Calculated properties

PET-OMat-S (machine-learned potential) predicts that the gold cadmium antimonide AuCdSb (F-43m) (+1.2% uniaxial strain parallel to [001]) has a volume of 25.1 Å³/atom. DFT-PBEsol gives ordered AuCl0.5Br0.5 (P4/mmm) a theoretical band gap of 0.00 eV. DFT (LDA) predicts that SnO (Pmn21) has a volume of 17.3 Å³/atom. In the lab, SnO (P4/nmm) shows a volume of 17.48 Å³/atom (diffraction). PET-MAD-S 1.6 (machine-learned potential) gives NiSi2 (Fm-3m) a volume of 12.9 Å³/atom. In experiments on it, the volume is 13.17 Å³/atom (diffraction).